| crystal | symmetry | system | method | remark | V/N [Å³ per atom] | measured |
|---|---|---|---|---|---|---|
| C12H12Te4 | C2/m | 4.5 GPa | r2SCAN+D3(BJ) | - | 11.0 | - |
| C5H8F4N2O | C2/c | +1.5% biaxial strain parallel to (001) | r2SCAN+rVV10 | - | 8.6 | unstrained C5H8F4N2O (C2/c): volume 9.04 Å³/atom (93 K, diffraction) |
| NpB2 | P6/mmm | - | PBEsol | - | 10.4 | volume 11.49 Å³/atom (diffraction) |
| Ba2IrO4 | I4/mmm | -0.8% biaxial strain parallel to (100) | HSE06 | - | 15.1 | - |
| Ti2SSeTe2 | R3m | - | LDA | - | 22.1 | - |
| Cd5Zn2Te7 | R3m | - | HSE06 | - | 33.5 | - |
| HfNb3C2P2 | P3m1 | - | r2SCAN | - | 14.0 | - |
| Fe3Co3Cu4 | P3m1 | - | MACE-MPA-0 (machine-learned potential) | - | 11.7 | - |
| monoclinic benzene (C6H6) | P21/c | - | rVV10 | doubtful: two programs disagree under rVV10 | 9.2 | volume 8.31 Å³/atom (120 K, diffraction) |
| PtZrMoSe6 | P3m1 | - | rVV10 | - | 23.2 | - |
| C6H6N2O5 | P21/c | at 4 GPa | HSE06+D3 | - | 8.5 | C6H6N2O5 (P21/c) at ambient pressure: volume 10.14 Å³/atom (150 K, diffraction) |
| Cd3PbSe2Te2 | Fmm2 | - | r2SCAN | - | 34.2 | - |
| Lu2Pd5PtSi | Cm | - | PBEsol | - | 16.7 | - |
| IrCo5Ni | Cmcm | - | PBEsol | - | 11.0 | - |
| CoPt4 | I4/mmm | FM state | PBEsol | - | 14.2 | - |
| LaYCu2O4 | P-3m1 | - | WC | - | 16.6 | - |
| MgZnO2 | C2/m | 4 GPa | r2SCAN | - | 9.3 | - |
| ZnTi2Te4 | C2/m | - | HSEsol+SOC | - | 23.6 | - |
| HfPd4Al3 | R-3m | -3% biaxial strain in the (0001) plane | PET-OMAD-S (machine-learned potential) | - | 14.9 | - |
| Zr2ScNi3 | Immm | - | MACE-MPA-0 (machine-learned potential) | - | 16.5 | - |
| CsAg2OCl | P4/mmm | - | LDA | - | 21.5 | - |
| C14H10N4Te4 | P-1 | 1 GPa | rVV10 | - | 12.2 | - |
| Sc4AuAg2Cd | R-3m | - | PBEsol | - | 19.7 | - |
| Pb3S2Se | C2/c | - | PET-OMAD-S (machine-learned potential) | - | 26.6 | - |